Computed values

According to r2SCAN+D3(BJ), MoReSn2S8 [P-6m2] has an electronic density of states near the Fermi level (within about 0.4 eV) of 0.221 states/eV per atom.

At the DFT (PBEsol) level, Ti3Ir2PdZnIn2 [No. 38] shows an E_form of -0.55 eV per atom.

At the r2SCAN+rVV10 level, a Pb-on-Ga substitution (next to 1 Se and 3 Te) in Ga2SeTe2 [No. 8] (substitution level 1/12) shows a calculated width of the largest electronic gap close to E_F of 0.287 eV and a calculated HOMO-LUMO gap of 0.000 eV. Experimentally, undoped Ga2SeTe2 (defect zincblende, vacancies without long-range order, F-43m) has a band gap of 1.27 eV (optical transmission and reflectance).

At the DFT (r2SCAN) level, Sc2C (discandium carbide) [No. 164] shows an E_form of -0.60 eV per atom.

According to SevenNet-0 (machine-learned potential), Na substituting for Ca in CaCuBN [P4/nmm] (1 in 8) (remark: doubtful: it relaxed to a cell whose proportions differ from the given one's by over 8%) has a substitution energy of 1.85 eV.

According to DFT (PBEsol), Ti3Cu3S8 [No. 166] has an electronic density of states near the Fermi level (within about 0.4 eV) of 0.411 states/eV per atom.

At the DFT (PBEsol) level, an Al-on-Ga substitution in Sc4Pd2CuGa [No. 166] (substitution level 1/4) shows a substitution energy of 0.43 eV.

At the r2SCAN+SOC level, a neutral Zr-on-In antisite defect in Zr6PdIn [No. 200] (pure-element reservoirs, 32-atom supercell) (remark: doubtful: it includes the strain energy of another functional's geometry) shows a formation enthalpy of 1.65 eV.

According to hybrid DFT (HSE06), a neutral Sc vacancy defect in MgScCo4B4 [No. 123] (pure-element reservoirs, 40-atom supercell) (remark: doubtful: it includes the strain energy of another functional's geometry) has a formation enthalpy of 4.68 eV.

At the PET-OMat-S (machine-learned potential) level, a neutral Bi vacancy defect in CoCuSnBi [No. 156] (pure-element reservoirs, 36-atom supercell) shows a formation enthalpy of 2.00 eV.

According to HSE12s, Ir4SeO7 [No. 1] (dopants far apart) has an electronic density of states near the Fermi level (within about 0.4 eV) of 0.394 states/eV per atom.

According to SOGGA, a (10-10)-oriented slab of FeGa2Al6 (thickness t ≈ 12 Å (ordered-cell indices), Tl substitution at the outermost Al sites) has a net magnetization of 0.04 μB/atom.

At the DFT (PBEsol) level, PdAg4Sn (010) [No. 12] (4.3-Å-thick slab) shows a specific surface energy of 1.02 J/m2.

At the SG4 level, the (010) surface of B3NPAs [Cm] (4.4 Å film) (remark: doubtful: it includes the strain energy of another functional's geometry) shows a specific surface energy of 0.92 J/m2.

At the r2SCAN+D3(BJ) level, BaZnO2 (barium zincate) [No. 33] shows a mean atomic volume of 16.8 A^3/atom. As measured, BaZnO2 (P3121) has a volume of 17.00 Å³/atom (diffraction).

At the rev-vdW-DF2 level, a neutral Bi vacancy in Ba4BiTeO [P21/m] (28-atom cell, from the pure elements) (remark: doubtful: it includes the strain energy of another functional's geometry) shows a formation enthalpy of 3.36 eV.

According to MS1, a Cr-on-Ga substitution in α-silver gallium oxide [No. 166] (substitution level 1/7) has a cell spin magnetic moment of 3 μ_B and a highest spin magnetic moment among all atomic sites of 2.849 μ_B.

At the BEEF-vdW level, a neutral Cl vacancy defect in BeCu2Cl4 [No. 121] (pure-element reservoirs, 35-atom supercell) (remark: doubtful: it includes the strain energy of another functional's geometry) shows a formation enthalpy of 3.26 eV.

According to hybrid DFT (HSE06), MgPdAu6 (110) [No. 69] (7.0-Å-thick slab) has an electronic density of states near the Fermi level (within about 0.2 eV) of 0.301 states/eV per atom.

According to DFT (PBEsol), In3GaO6 [No. 148] has a lattice constant a of 8.941 angstrom and a lattice constant c of 10.61 angstrom.

According to DFT (r2SCAN), MgLa14Bi [No. 123] has a lattice constant a of 7.244 angstrom and a lattice constant c of 10.68 angstrom.

At the PBEsol+DMFT level, Hf2NbMn8Al [No. 156] shows a maximum PM-phase persistent d-shell moment of 0.759 μ_B and a maximum short-time (τ = 0) d-shell moment of 2.156 μ_B.

At the DFT (LDA) level, Hf2ZrSnS8 [No. 12] (remark: doubtful: it includes the strain energy of another functional's geometry) shows an E_form of -1.46 eV per atom.

At the AM05 level, Zr3Pd2Pt2As4 [No. 42] (remark: doubtful: it includes the strain energy of another functional's geometry) shows an E_form of -0.73 eV per atom.